Simulation summary

With r²SCAN, we obtain for orthorhombic V₅W₄S (Cmcm, orthorhombic) a net magnetic moment μ of 0.0 μB per atom. Calculations on orthorhombic TaMnSi (Pnma, orthorhombic) with r²SCAN yield a net magnetic moment μ of 0.7 μB per atom. With r²SCAN, we obtain for a (112̄0) slab of hexagonal Sc₂Re₃Os (P6₃/mmc, hexagonal) an electron work function of 4.1 eV. Calculations on the (210) surface of Rb3VO4 (Pnma) with r²SCAN yield a surface energy per unit area of 0.3 J/m^2. Calculations on monoclinic Tl₂Ge₂O₇ (C2/m, monoclinic) with r²SCAN (remark: no self-trapped carrier was found) yield a stabilization energy due to electron self-trapping of 0.00 eV. With r²SCAN, we obtain for cubic Os₃Si₄P₃ (Im3̄m, cubic) a shear elastic modulus of 137 GPa and a Young's modulus E of 338 GPa. Calculations on a (011) slab of orthorhombic Zr₂Ge₃ (Pmmn, orthorhombic) with r²SCAN yield a surface energy per unit area of 1.3 J/m^2. With r²SCAN, we obtain for Ni2In-type CaF₂ a mean atomic volume of 12 Å³/atom. Experiment gives CaF2 (Fm-3m) a volume of 13.59 Å³/atom (diffraction). With r2SCANh, we obtain for orthorhombic MnO₂ (Pnma, orthorhombic) an energy gap at the r²SCANh level of 1.97 eV and an offset of the lowest direct bandgap above the fundamental bandgap with the r2SCANh hybrid functional of 0.01 eV. As measured, MnO2 (β) has a band gap of 0.26 eV (thermal gap from intrinsic conduction, intrinsic conductivity vs temperature). Calculations on rhombohedral CsLa₈Au₂Ge₂As₅Te₂ (R3̄m, rhombohedral) with r2SCAN+rVV10 yield a bulk modulus B_0 of 63 GPa. With r²SCAN, we obtain for orthorhombic TiVB₃ (Cmcm, orthorhombic) (species: O2) an energy liberated on incorporation of O₂ of 8.01 eV per molecule and a relative mass taken up as O₂ in the first step of 4.1 %. With r²SCAN, we obtain for rhombohedral NaLa₁₂Sn₂VO₂₄ (R3, rhombohedral) a computed bandgap of 1.1 eV. Calculations on the (221) surface of L12 Ni3Ge (Pm-3m) with r2SCAN+rVV10 yield an electron work function of 4.7 eV. With r²SCAN, we obtain for tetragonal LiTa₃Os₄ (P4/mmm, tetragonal) a net magnetic moment μ of 0.0 μB per atom. With r²SCAN, we obtain for orthorhombic La₁₅MoO₁₆Se₄S₈ (Pmm2, orthorhombic) a mean atomic volume of 20 Å³/atom. With r²SCAN, we obtain for the (101) surface of Ba2HfZrN4 (I-4) (remark: perhaps lowered by a distortion) a surface energy per unit area of 1.3 J/m^2. Calculations on Pd6AlSnSi (P-6) with GGA-PBEsol yield a bulk modulus B_0 of 174 GPa. Calculations on hexagonal Ba₄Eu₄Zn₃PtO₁₅ (P6₃mc, hexagonal) with r2SCAN (on a learned potential's structures, which DFT didn't relax again where its forces were small, with any size correction from that potential's own relaxations) (remark: here with no correction for the supercell's size) yield a V_O hopping barrier E_mig for the easiest percolating pathway of 1.08 eV. With the study of a defect (r2SCAN+rVV10, against HSE06's band edges), we obtain for Al incorporated on the Sn sublattice (AlSn) in orthorhombic BeSnN₂ (Pna2₁, orthorhombic) a defect formation energy E_f (E_F at midgap, most favorable chemical potentials) of 1.10 eV. Calculations on rhombohedral CsPaP₂ (R3̄m, rhombohedral) with r2SCAN+rVV10 yield a formation energy per atom of -1.0 eV/atom. Calculations on a (011̄1) slab of trigonal BaSr₂As₂ (P3̄m1, trigonal) with r²SCAN yield an ionization potential of 3.1 eV. Calculations on Gd3Y5O12 (P1) with r²SCAN (remark: the magnetic order is undecided) yield a largest site-resolved magnetic moment of 6.85 μB, a spontaneous magnetization of 0.27 T and an energy gain of the FM state over the most stable alternative spin configuration of -2 meV per magnetic atom. With r²SCAN, we obtain for PbCd2HfO6 (P21/c) an E_hull (compound itself excluded from the hull) of 41 meV atom⁻¹. Calculations on a (100) slab of cubic BaThPt₄ (F4̄3m, cubic) (alternative termination) with r²SCAN yield a surface energy per unit area of 1.2 J/m^2.